Computed values

SrSiO3 (Pm-3m), Cd substituting for Si, 1 in 8 by HSE06 hybrid DFT (remark: doubtful) => computed largest Eg near the Fermi energy 2.070 eV
SnPtMg₂ (P4/mmm) by DFT-LDA => ΔEf -0.54 eV per atom
W7Mo5 (Cmmm), Re substituting for W (site 2 of 3), 1 in 14 by DFT (PBEsol) => density of states within about 0.4 eV of the Fermi energy 0.595 states/eV per atom
ordered In₀.₆₂₅Ga₀.₃₇₅P (Cm), neutral vacancy on the In sublattice (site 3 of 5), 32-atom supercell by r2SCAN meta-GGA => average nearest-neighbor outward relaxation at the defect site -0.285 angstrom, largest host-atom relaxation distance 0.301 angstrom
AuCaSb (P6₃mc) by r2SCAN meta-GGA => volume 25.3 Å³ per atom; vs measured: AuCaSb (P63/mmc): volume 23.85 Å³/atom (diffraction)
MnTe₂ (Cmcm), neutral Mn-on-Te antisite, Te-rich environment, 24 atoms per supercell by BEEF-vdW (remark: doubtful: it includes the strain energy of another functional's geometry) => E_form 1.15 eV
MgHgS2 (R-3m), neutral Mg vacancy, 28-atom cell, from the pure elements by MS1 (remark: doubtful: it includes the strain energy of another functional's geometry) => E_form 6.24 eV
MnLaGe (P4/nmm), Sn dopant on a Ge site, site fraction 1/8 by PET-OMat-S (machine-learned potential) => ΔE_sub 0.55 eV